ordered Si₀.₃₇₅Ge₀.₆₂₅ in P4̄3m, (001)-plane biaxial strain: +0.5% / DFT-PBE / mass density: 4.095 g/cc / average nearest-neighbor distance: 2.446 angstrom / shortest Si–X distance (X in the first shell): 2.441 angstrom / largest Si–ligand distance in the first coordination shell: 2.442 angstrom / out-of-plane strain ε_⊥ for the (001) orientation: -0.373 %
W₆Mo intermetallic in Fmmm, +1.5% strain along [010], no Poisson relaxation / DFT-PBEsol / average nearest-neighbor distance: 2.728 angstrom / shortest W–X distance (X in the first shell): 2.721 angstrom / largest W–ligand distance in the first coordination shell: 2.753 angstrom
In3AlN4 in Pm, -1.5% biaxial strain in the (001) plane / DFT (r2SCAN) / cell volume per atom: 14 A^3/atom
ordered Mg₀.₅Zn₀.₅O in Pmm2 / PBEsol+U / calculated energy gap: 1.9 eV [experiment: Mg0.5Zn0.5O (alloy): band gap 4.5 eV (film)]
potassium sodium iron fluoride (KNaFeF₄) in I4mm, P = 12 GPa / DFT (r2SCAN) / largest local magnetic moment (spin contribution): 3.324 Bohr magnetons
Cl₂CuI₂Sb in P3m1 / DFT (LDA) / cell volume per atom: 26 A^3/atom
beta-Cu2HgI4 in I-42m, -2.4% uniaxial strain along [110] / GFN1-xTB (tight binding) / cell volume per atom: 33 A^3/atom [experiment: unstrained Cu2HgI4 (I-42m): volume 32.45 Å³/atom (diffraction)]
BiInSe2Te in R3m / PBEsol+D3 (remark: without LO-TO splitting) / highest optical phonon frequency at Γ: 177 cm⁻¹
L12 Au3Ni in Pm-3m, at 4 GPa / DFT-PBE / lowest zone-center optical phonon frequency (negative if imaginary): 88.13 cm⁻¹
ordered Hf₀.₅Zr₀.₅SeTe in Pm, uniaxially strained by -2% along [010] / DFT (LDA) / calculated energy gap: 0.0 eV
zirconium niobium nitride (ZrNbN₂) in P6̄m2 / DFT-PBEsol (remark: without LO-TO splitting) / highest optical phonon frequency at Γ: 650 cm⁻¹
ordered MoS₀.₅Se₁.₅, freestanding sheet / DFT (LDA) (remark: doubtful) / CBM depth below vacuum: 4.1 eV
scandium orthoaluminate in R3, (0001)-plane biaxial strain: -1% / rigid-ion Morse (force field) / strain energy per atom: 2.891 meV per atom / half-trace of the in-plane stress tensor (compression negative): -4.630 GPa
M'-LuTaO4 in P2/c / PET-OMat-S+D3(BJ) (machine-learned potential) / cell volume per atom: 12 A^3/atom [experiment: volume 11.92 Å³/atom (diffraction)]
Ga4N3P in P3m1, -1.5% biaxial strain in the (10-10) plane / DFT-PBE / cell volume per atom: 14 A^3/atom
ZrGe3O8 in P2/c, P2/c order with 25% unlike pairs / SCAN (remark: doubtful: it includes the strain energy of another functional's geometry) / relative energy E_rel (reference: C222 ordering): -19.86 meV per atom